Simulation summary

Q: What does WC give for trigonal Al₂In in P-3m1 ((0001) in-plane biaxial strain of -1%) (remark: without LO-TO splitting)?
A: The highest zone-center phonon frequency is 256 cm⁻¹.

Task: estimate the DFT (PBEsol) result for hexagonal AlHf₄C₃ in P6₃/mmc.
Answer: calculated band gap 0.00 eV

Q: What does hybrid DFT (HSE06) give for orthorhombic silver(I) selenide (Ag₂Se) in Cmcm?
A: The calculated smallest direct gap is 1.467 eV, the shear modulus (Hill average) is 7.40 GPa, the Young's modulus (Hill average) is 19.91 GPa, the Poisson's ratio (Hill average) is 0.346, the longitudinal speed of sound in a polycrystal is 2.170 km/s and the transverse speed of sound in a polycrystal is 1.054 km/s.
In experiments on Ag2Se (P212121), the band gap is 0.2 eV (polycrystal).

Task: estimate the MS1 result for Ag4SiGeS6 in Cm (at 8 GPa).
Answer: mean electron effective mass 0.47 electron masses

Task: estimate the DFT (r2SCAN) result for monoclinic Ta₂VTiHfC₅ in Pm.
Answer: calculated band gap 0.00 eV

Task: estimate the DFT (r2SCAN) result for tetragonal ZrNb₂GeO₈ in I-42m.
Answer: density 6.238 g/cm³, mean distance to the nearest neighbour 1.928 Å, lattice constant a 4.948 Å, lattice constant c 10.38 Å and mean distance from the Nb site to its 4 nearest neighbours 2.010 Å

Q: What does DFT (PBEsol) give for orthorhombic AlGa₄P₂As₃ in Imm2?
A: The mean electron effective mass is 0.08 electron masses.

Task: estimate the DFT (PBEsol) result for orthorhombic Rh₂Ru₂WNb in Imm2.
Answer: volume 14.9 Å³ per atom

Task: estimate the DFT (PBEsol) result for trigonal vanadium hemicarbide (V₂C) in P-3m1 (cell parameters taken from Ta₂C).
Answer: elastic constant C44 8.99 GPa

Q: What does DFT (r2SCAN) give for monoclinic W₂NbS₃Te₃ in Cm?
A: The density of states within about 0.2 eV of the Fermi level is 0.371 states/eV per atom.

Task: estimate the DFT (r2SCAN) result for tetragonal Nb₂Hf₃C₃N₂ in I4/mmm.
Answer: elastic constant C33 550.7 GPa, elastic constant C44 163.0 GPa, Poisson's ratio (Hill average) 0.220, longitudinal speed of sound in a polycrystal 6.886 km/s, transverse speed of sound in a polycrystal 4.125 km/s and elastic Debye temperature 599.1 K

Task: estimate the rVV10 result for triclinic GaYI₂Cl₂ in P-1 ((001) in-plane biaxial strain of +2%).
Answer: hole mass (harmonic mean over directions) 0.805 m_e, energy relative to the unstrained cell 1.897 meV/atom and mean in-plane stress, positive in tension 0.417 GPa

Q: What does SOGGA give for orthorhombic RhZr in Cmmm?
A: The volume is 17.1 Å³ per atom.
Experimentally, RhZr (Pm-3m) has a volume of 17.89 Å³/atom (diffraction).

Q: What does B1WC give for Ga2TeS in P-3m1 (+1.6% uniaxial strain along [1-100])?
A: The calculated band gap is 0.72 eV.

Task: estimate the WC result for rhombohedral Mo₂VTi₂ in R-3m (remark: doubtful: it includes the strain energy of another functional's geometry).
Answer: formation energy -0.08 eV per atom

Task: estimate the vdW-DF-cx result for rhombohedral Zn₃CdS₂Te₂ in R3m.
Answer: formation energy -0.52 eV per atom